{"compound": "ScInAl4N6 (scandium indium aluminum nitride)", "space_group": "Cm", "system": "(001) in-plane biaxial strain of +3%", "method": "DFT (PBE)", "elastic strain energy [meV per atom]": 21.32, "mean in-plane normal stress in the tension-positive convention [GPa]": 9.156}
{"compound": "Rb2Mn2O3F2", "space_group": "C2/m", "method": "PBE+U", "cell volume per atom [A^3/atom]": 19.9}
{"compound": "VHfCSi", "space_group": "R3m", "method": "DFT-LDA", "magnetic moment per atom [Bohr magnetons per atom]": 0.02}
{"compound": "GaIn2PAs2", "space_group": "Imm2", "system": "(100) in-plane biaxial strain of +1.5%", "method": "DFT (r2SCAN)", "remark": "without LO-TO splitting", "highest optical phonon frequency at Γ [cm⁻¹]": 316}
{"compound": "wurtzite CdS", "space_group": "P6_3mc", "method": "DFT-LDA", "cell volume per atom [A^3/atom]": 24.4, "experiment": "volume = 25.12 Å³/atom (diffraction)"}
{"compound": "wurtzite BeO", "system": "+1% axial strain in the [11-20] direction", "method": "DFT (PBEsol)", "remark": "without LO-TO splitting", "highest optical phonon frequency at Γ [cm⁻¹]": 867, "experiment": "unstrained BeO (bromellite, P63mc): highest zone-centre phonon = 1097 cm⁻¹ (Raman)"}
{"compound": "B4 MgO", "system": "+3% biaxial strain parallel to (11-20), zero out-of-plane strain", "method": "rigid-ion Morse (force field)", "elastic strain energy [meV per atom]": 15.69, "mean in-plane normal stress in the tension-positive convention [GPa]": 6.572}
{"compound": "WIrCoNi", "space_group": "Pmmm", "method": "DFT (PBEsol)", "remark": "without LO-TO splitting", "highest optical phonon frequency at Γ [cm⁻¹]": 246}
{"compound": "MoTaS3Se", "space_group": "P3m1", "system": "+2% axial strain in the [1-100] direction", "method": "rev-vdW-DF2", "unit-cell edge length a [Å]": 3.321, "lattice parameter c [Å]": 12.41, "density [g/cc]": 6.413, "⟨d_NN⟩ [Å]": 2.465, "minimum first-shell coordination distance d_min of Ta [Å]": 2.451, "largest Ta–ligand distance in the first coordination shell [Å]": 2.601}
{"compound": "TlAu3S2 (thallium gold sulfide)", "space_group": "C2/m", "method": "DFT (PBE)", "ΔE_f [eV per atom]": -0.06}
{"compound": "MnSe (manganese selenide)", "space_group": "P6_3/mmc", "system": "uniaxial [0001] strain of +1%, laterally clamped", "method": "DFT (PBEsol)", "softest optical mode frequency at q = 0 (negative if unstable) [cm⁻¹]": 96.21}
{"compound": "PtGe2", "space_group": "Pnnm", "system": "+1% biaxial strain in the (001) plane", "method": "PET-MAD-S 1.6 (machine-learned potential)", "elastic strain energy [meV per atom]": 2.022, "mean in-plane normal stress in the tension-positive convention [GPa]": 1.810}
{"compound": "Si2CGe", "space_group": "P3m1", "system": "external pressure of 4 GPa", "method": "DFT (PBEsol)", "calculated E_g [eV]": 0.00}
{"compound": "Ge2SbGaS5", "space_group": "P3m1", "method": "DFT-LDA", "calculated E_g [eV]": 0.24}
{"compound": "AlGa4BP6", "space_group": "Cm", "method": "MACE-MPA-0 (machine-learned potential)", "cell volume per atom [A^3/atom]": 19.3}
{"compound": "Re3B (rhenium boride)", "space_group": "Cmcm", "system": "external pressure of 20 GPa", "method": "DFT (r2SCAN)", "cell volume per atom [A^3/atom]": 11.8, "experiment": "Re3B (Cmcm) at ambient pressure: volume = 12.21 Å³/atom (diffraction)"}
{"compound": "LaYS3 (lanthanum yttrium sulfide)", "space_group": "P3m1", "method": "DFT (PBEsol)", "direction-averaged hole mass m_h (harmonic mean) [m_e]": 0.405, "modulus of rigidity (Hill average) [GPa]": 18.56, "isotropic Young's modulus in the Voigt–Reuss–Hill (VRH) scheme [GPa]": 50.92, "elastic constant C11 [GPa]": 103.1, "elastic constant C12 [GPa]": 70.19}
{"compound": "In2GaSb3 (indium gallium antimonide)", "space_group": "Imm2", "method": "PBE+D3", "remark": "doubtful: it includes the strain energy of another functional's geometry", "ΔE_f [eV per atom]": -0.13}
{"compound": "SrGaAl2Si (strontium gallium aluminum silicide)", "space_group": "P-3m1", "method": "DFT (PBE)", "elastic constant C33 [GPa]": 86.08, "elastic constant C44 [GPa]": 32.27, "Hill-averaged Poisson ratio": 0.286, "polycrystalline longitudinal sound velocity [km/s]": 5.031, "v_t (polycrystal) [km/s]": 2.755, "elastic Debye temperature θ_D [K]": 319.1}
{"compound": "NiCu7 intermetallic", "space_group": "Fm-3m", "system": "(001) in-plane biaxial strain of +2%", "method": "WC", "calculated E_g [eV]": 0.00}
{"compound": "Ga4SeS3", "space_group": "P3m1", "method": "PBE+D3(BJ)", "softest optical mode frequency at q = 0 (negative if unstable) [cm⁻¹]": 21.37}
{"compound": "GaAlN2 (gallium aluminum nitride)", "space_group": "Cm", "system": "(100) in-plane biaxial strain of -2%", "method": "PBE0@PBE", "calculated smallest valence-to-conduction band gap at the same k-point [eV]": 5.107}
{"compound": "Pb3C2Ge", "space_group": "P3m1", "method": "PET-OMat-S (machine-learned potential)", "softest optical mode frequency at q = 0 (negative if unstable) [cm⁻¹]": 32.51}
{"compound": "Tb8CoGa3 intermetallic", "space_group": "P6_3mc", "method": "DFT (PBE)", "unit-cell edge length a [Å]": 10.07, "lattice parameter c [Å]": 6.961}
{"compound": "GeSi7", "space_group": "Cmm2", "system": "external pressure of 4.5 GPa", "method": "hybrid DFT (HSE06)", "calculated smallest valence-to-conduction band gap at the same k-point [eV]": 0.852}
{"compound": "HgSe (mercury selenide)", "space_group": "P3_221", "method": "DFT (PBE)", "softest optical mode frequency at q = 0 (negative if unstable) [cm⁻¹]": 27.52}
{"compound": "Pb3Ge2Te5", "space_group": "R-3m", "system": "+2% biaxial strain parallel to (10-10), zero out-of-plane strain", "method": "DFT (PBEsol)", "direction-averaged hole mass m_h (harmonic mean) [m_e]": 0.114, "elastic strain energy [meV per atom]": 8.276, "mean in-plane normal stress in the tension-positive convention [GPa]": 2.175}
{"compound": "SnSi7C8", "space_group": "P3m1", "system": "(0001) in-plane biaxial strain of +1.2%", "method": "DFT (r2SCAN)", "conduction-band effective mass [m_e]": 0.39}
{"compound": "Sr2PbHf3O9", "space_group": "P4/mmm", "method": "MACE-MPA-0 (machine-learned potential)", "cell volume per atom [A^3/atom]": 14.3}
{"compound": "CsCl-type AlIr", "system": "external pressure of 8 GPa", "method": "DFT (PBE)", "cell volume per atom [A^3/atom]": 13.3}
{"compound": "MoSeTe", "space_group": "P6_3mc", "system": "(0001) in-plane biaxial strain of +0.5%", "method": "PBE+D3(BJ)", "remark": "doubtful", "orientationally averaged electronic relative permittivity ε_r,∞": 16.56, "direction-averaged n(0)": 4.069}
{"compound": "Si3As4", "space_group": "P31c", "system": "-3.6% biaxial strain parallel to (0001), zero out-of-plane strain", "method": "DFT (PBEsol)", "remark": "without LO-TO splitting", "highest optical phonon frequency at Γ [cm⁻¹]": 429}